TaSiC2 [P3m1, No. 156] by SevenNet-l3i5 (machine-learned potential) → elastic constant C44 49.03 GPa, Poisson's ratio (Hill average) 0.346, longitudinal speed of sound in a polycrystal 6.067 km/s, transverse speed of sound in a polycrystal 2.946 km/s, elastic Debye temperature 425.2 K
SrLaGaO4 [Imm2, No. 44], neutral Ga-on-Sr antisite defect (GaSr), 35-atom simulation cell, -1.5% equibiaxial strain parallel to (100) by PBEsol → net spin moment of the cell 1 μB
CdCoF4 [Cmmm] by PBEsol → net magnetic moment 0.50 μB/atom
tetragonal double perovskite Sr2GaSbO6, neutral Sb-site vacancy (VSb), supercell size: 40 atoms by r2SCAN → mean outward shift of the defect site's first shell of neighbours 0.072 Å, largest shift of a host atom 0.181 Å
RbKH2 [R-3m, No. 166], (11-20)-oriented surface, slab thickness = 4.1 Å by PBE+D3(BJ) → calculated band gap 2.44 eV
CoTe2 [Pnnm] by PBEsol → density of states within about 0.4 eV of the Fermi level 0.731 states/eV per atom
NiAs-type TiS, (10-10)-oriented surface, slab thickness = 11.3 Å by PBE → mean distance to the nearest neighbour 2.420 Å, distance between the film's outermost nuclei 10.46 Å, shortest distance between two atoms 2.340 Å
FeCo2, thin film exposing the (0001) face, approx. thickness: 12 Å, orientation: {111} (parent cubic basis), substitution: Pt for outermost Co by PBE → density of states within about 0.2 eV of the Fermi level 0.804 states/eV per atom, spin polarisation near the Fermi level -56.77 %, largest spin moment on one atom 2.725 μB
InGaBi2, (001) film, about 15 Å thick, with Sb for the outermost Bi by PBE → mean distance to the nearest neighbour 3.002 Å, height between the outermost atoms 13.22 Å, distance from a replaced site to the nearest atom of the rest of the film 2.917 Å
Li2PdAl [F-43m, No. 216], neutral Li-on-Pd antisite defect (LiPd), supercell size: 32 atoms by WC (remark: doubtful) → density of states within about 0.4 eV of the Fermi level 0.364 states/eV per atom
InScO3 [C2/m, No. 12], (001)-oriented surface, slab thickness = 6.6 Å by PBEsol → surface energy 0.75 J/m2
ScIn2AlO6 [R3, No. 146] by SevenNet-l3i5 (machine-learned potential) → volume 11.6 Å³/atom
GeSe2 [Fdd2, No. 43], (010)-oriented surface, slab thickness = 22.1 Å by HSE06 → calculated band gap 1.98 eV; vs lab value: bulk GeSe2 (amorphous): optical gap 2.24 eV (298 K, approximate)
RuO2, thin film exposing the (100) face, ≈9-Å-thick layer by PBEsol → lattice constant a 3.094 Å, lattice constant b 4.466 Å, mean distance to the nearest neighbour 1.911 Å, height between the outermost atoms 8.637 Å
KSbS2 [C2/c, No. 15], (001)-oriented surface, slab thickness = 11.9 Å by HSE06@PBE → calculated band gap 2.16 eV; vs lab value: bulk KSbS2 (C2/c): band gap 1.67 eV (polycrystal, 300 K, database entry flagged as not calculated)
Ga2AlN2P [P3m1, No. 156], O substitutional on N (ON) (site 4 of 4), site fraction 1/12 by r2SCAN → substitution energy -0.83 eV
Mo3SeS5, Br substitutional on S (BrS) (site 1 of 3) in a sheet, Br doping level: 20% by PBE (remark: doubtful) → net spin moment of the cell 0.437 μB, largest spin moment on one atom 0.092 μB
Pb4C3Ge [P3m1], (11-20) surface, 5.9 Å film by PBE → mean distance to the nearest neighbour 2.037 Å, distance between the film's outermost nuclei 4.817 Å, shortest distance between two atoms 1.278 Å
BaTi2As2O [P4/mmm], Na substituting for Ba, 1 in 4 by PBEsol → density of states within about 0.4 eV of the Fermi level 0.600 states/eV per atom
orthorhombic PbCl2, Sb substitutional on Pb (SbPb), Sb doping level: 12.5% by PBEsol → net spin moment of the cell 1 μB, largest spin moment on one atom 0.312 μB
ScAlO3 [R3c] by LDA → lowest optical phonon at the zone centre (negative if imaginary) 244.5 cm⁻¹, mean electronic relative permittivity 4.225, long-wavelength refractive index (mean over directions) 2.055, birefringence (extraordinary less ordinary index) -0.064
Hf2Zr2N3 [R3m, No. 160], (11-20)-oriented surface, slab thickness = 6.4 Å by PBE → density of states within about 0.2 eV of the Fermi level 0.651 states/eV per atom
Sc2Ni2Sn [P4/mbm, No. 127] by PBEsol → lattice constant a 7.008 Å, lattice constant c 3.356 Å; vs lab value: a = 7.093, c = 3.38 Å (diffraction)
NiZn, thin film exposing the (110) face, ~12 Å thick, outermost Zn replaced by Mn by LDA (remark: doubtful) → density of states within about 0.2 eV of the Fermi level 0.547 states/eV per atom
2H-SiC [P63mc], neutral F interstitial, 48-atom cell by LDA → calculated widest gap near the Fermi level 2.282 eV, calculated gap between filled and empty levels 0.000 eV; vs lab value: undoped SiC (2H, P63mc): band gap 3.2 eV
ferroelectric orthorhombic HfO2, (100)-oriented surface, slab thickness = 10.4 Å by r2SCAN (remark: doubtful: a label or description may not fit the structure that was computed) → electron affinity 2.86 eV; vs lab value: HfO2 (phase not stated): electron affinity 2.7 eV
Sn3GeSi2 [P3m1] by HSE06 → calculated widest gap near the Fermi level 0.467 eV, calculated gap between filled and empty levels 0.467 eV
GaInN2 [P3m1, No. 156], neutral N-site vacancy (VN) (next to 1 Ga and 3 In), supercell size: 36 atoms by PBEsol → calculated widest gap near the Fermi level 1.151 eV, calculated gap between filled and empty levels 0.000 eV; vs lab value: In0.5Ga0.5N (alloy, wurtzite, P63mc): band gap 1.75 eV (film, 295 K, optical absorption)
SrAl2Si2 [P-3m1], (11-20) surface, 6.3 Å film by PBE → density of states within about 0.2 eV of the Fermi level 0.242 states/eV per atom
MnCo3 [Pm-3m, No. 221], (111)-oriented surface, slab thickness = 7.9 Å by vdW-DF-C09 (remark: doubtful) → work function 5.09 eV
alpha-Li3N by PBEsol → formation energy -0.43 eV/atom; vs lab value: formation enthalpy -164.6 kJ/mol, or -0.4265 eV/atom (298 K)
Ba2GaTaO6 [P4/mmm, No. 123], neutral O-site vacancy (VO) (next to 1 Ga and 1 Ta), 30-atom supercell, elemental reference states by MACE-MPA-0+D3(BJ) (machine-learned potential) → formation energy 5.74 eV